r2SCAN run on CNRb [R3m] finished: volume = 21.8 Å³ per atom
r²SCAN+U run on F6FeKRb2 [P21/c] finished: volume = 17.4 Å³ per atom [experiment: F6FeKRb2 (Fm-3m): volume 17.44 Å³/atom (293 K, diffraction)]
HSE06 run on O6Pb2SnTi [P4mm] finished: volume = 13.2 Å³ per atom
r²SCANh run on NiAs-type CrSb finished: energy of formation = -0.20 eV per atom [experiment: formation enthalpy -6 kJ/mol (give or take 0.028, at 298 K, by direct synthesis calorimetry)]
HSE06 run on h-MnO3Sc finished: computed least direct gap = 2.76 eV, density = 4.50 g/cm³ [experiment: density 4350 kg/m³]
PBE run on Fe3Ga [Pm-3n] finished: density = 8.07 g/cm³, energy above competing phases = 65 meV/atom, cohesive energy = 4.40 eV/atom, states at Fermi level = 0.52 per eV per atom
r²SCAN+U run on tetragonal GdLiO8W2 [I-4] (remark: the magnetic order is undecided) finished: net moment = 0.58 μB per atom
r²SCAN+U run on CsF6W [P-1] finished: volume = 18.1 Å³ per atom
r2SCAN run on GaHo3S6 [Cmc21] finished: density = 5.60 g/cm³, energy above competing phases = -5 meV/atom
PBE run on Hf5O13Y2 [P1] finished: volume = 12.1 Å³ per atom
r²SCAN+rVV10 run on Br2SeSn2 [R-3m] finished: volume = 30.9 Å³ per atom
r2SCAN run on Fe7Zn [Im-3m] finished: energy of formation = 0.00 eV per atom